DFT results

According to SCAN+rVV10, KNaCdSe₂ (space group I4̄m2) has a formation energy per atom of -1.05 eV atom⁻¹.

At the GGA-PBEsol level, SrCaMo2O8 (space group I-4) shows a polycrystalline transverse sound velocity of 2.758 km s⁻¹ and a Debye characteristic temperature from elastic data of 384.4 K.

At the LDA level, Zr₂S (space group P3̄m1) shows a minimum optical phonon frequency ω_min at the Γ point (imaginary modes negative) of 132.2 cm^-1.

At the r2SCAN+D4 level, CuPN2 (space group I-42d) shows an average ε_∞ of 6.077, a directionally averaged long-wavelength refractive index of 2.465 and a birefringence n_∥ − n_⊥ relative to the optic axis of -0.030.

According to MACE-MPA-0 (machine-learned potential), RbCd2BO3BrCl (space group R3) has a V/N of 27.5 Å^3/atom.

According to r2SCAN0, Ge2STe (space group R3m) (at 4 GPa) has a theoretical E_g of 1.02 eV.

At the MACE-MPA-0 (machine-learned potential) level, ZrZnGa₂ (space group P4/mmm) shows a V/N of 16.9 Å^3/atom.

At the HSE06 level, Sc₂TiN (space group Immm) shows a formation energy per atom of -1.03 eV atom⁻¹.

At the LDA level, BaAg₂Ga (space group R3̄m) shows a formation energy per atom of -0.26 eV atom⁻¹.

According to LDA, ordered Sn₀.₅Ge₀.₅ (space group P6̄m2) (-3% [0001] uniaxial strain) has a DOS within ~0.2 eV of E_F of 0.061 states/eV per atom, an energy difference ΔE with respect to the unstrained lattice of 9.585 meV/atom and a σ_uniaxial (tensile > 0) of -3.664 GPa.

According to HSE06, Sc₄In₂N (space group I4/mmm) (remark: doubtful: it includes the strain energy of another functional's geometry) has a formation energy per atom of -0.90 eV atom⁻¹.

At the HSE06 level, CdZn4Se5 (space group R3m) (-2.25% biaxial strain in the (0001) plane) shows a theoretical lowest direct bandgap of 1.839 eV, an energy difference ΔE with respect to the unstrained lattice of 9.135 meV/atom and a mean in-plane normal stress in the tension-positive convention of -2.754 GPa. Experiment gives Cd0.2Zn0.8Se (alloy, zincblende, F-43m) a band gap of 2.37 eV (film, 300 K, spectroscopic ellipsometry).

According to r²SCAN, CsKLuInCl6 (space group R3) (remark: without LO-TO splitting) has a maximum zone-center phonon frequency (no LO-TO splitting) of 273 cm^-1.

According to DD-r2SCANH, CsHO (space group Cmc21) (+1.5% biaxial strain in the (001) plane) has a theoretical E_g of 7.40 eV.

According to r²SCAN, ordered Mg₀.₇₅Zn₀.₂₅S (space group P4/mmm) has a formation energy per atom of -1.42 eV atom⁻¹.

According to HSE06, BaCdSe₂O₆ (space group R3̄) has a formation energy per atom of -1.44 eV atom⁻¹.